Compound & Symmetry & System & measured & Theory & Remark & Result \\
\hline
ZnN$_{4}$H$_{8}$Cl$_{2}$ & C2/m & - & - & TASK & - & calculated largest energy gap near the Fermi level 6.835 eV; calculated energy of the lowest unoccupied state relative to the highest occupied state 6.835 eV \\
Ba$_{2}$CaAg$_{2}$S$_{4}$ & C2/m & (010)-oriented surface, thickness t = 4.0 Å & - & DFT-r2SCAN & - & specific surface energy 0.5 J/m² \\
ilmenite-type ZnSnO$_{3}$ & R$\bar{3}$ & substitutional As impurity at the Sn site ($\mathrm{As_{Sn}}$), 1 out of 8 & undoped ZnSnO3 (R-3): optical gap 3.7 eV (at an unstated temperature, by optical absorption) & DFT-HSE06 & - & calculated largest energy gap near the Fermi level 3.041 eV; calculated energy of the lowest unoccupied state relative to the highest occupied state 0.000 eV \\
ZrWCoSi$_{2}$ & I$\bar{4}$m2 & (100)-oriented surface, thickness t = 7.5 Å & - & BLYP & doubtful & work function φ 3.9 eV \\
Rb$_{2}$NiBr$_{5}$ & I4mm & (100)-oriented surface, thickness t = 7.4 Å & - & r2SCAN+rVV10 & doubtful: it includes the strain energy of another functional's geometry & specific surface energy 0.2 J/m² \\
TeSe$_{2}$ & C2 & sheet, 3-layer & - & evGW0@r2SCAN & - & calculated bandgap 2.3 eV \\
CsRbLa$_{2}$O$_{4}$ & P$\bar{6}$m2 & - & - & DFT-HSE06 & - & mean atomic volume 20 Å3/atom \\
β-MgMoO$_{4}$ & - & substitutional Au impurity at the Mo site ($\mathrm{Au_{Mo}}$) (site 1 of 2), 1 out of 4 & - & TASK & - & net spin magnetization integrated over the cell 2.998 Bohr magnetons; maximum site-projected spin moment 0.732 Bohr magnetons \\
La4N2O3 & C2/m & - & - & HSE12 & - & calculated minimum direct energy gap 3.165 eV \\
PbCd$_{2}$STe$_{2}$ & P3m1 & (11$\bar{2}$0)-oriented surface, thickness t = 4.7 Å & - & DFT-HSE06 & - & EA 2.9 eV \\
Pt$_{4}$Se$_{7}$Te & P3m1 & substitutional Cl impurity at the Se site ($\mathrm{Cl_{Se}}$) (site 1 of 7), 1 out of 21 & - & r2SCAN+D3(BJ) & - & cell length a 3.773 Å; c-axis length 20.87 Å; doped-site bond distance d$_{avg}$, averaged over the 3 nearest neighbours 2.593 Å; relative change in mean atomic volume 0.523 % \\
In$_{4}$Ga$_{3}$As$_{6}$Sb & R3m & neutral antisite Sb on the In sublattice ($\mathrm{Sb_{In}}$) (site 4 of 4), vs. pure elements, 42 atoms/cell & - & DFT-HSE06 & doubtful: it includes the strain energy of another functional's geometry & formation enthalpy 2.2 eV \\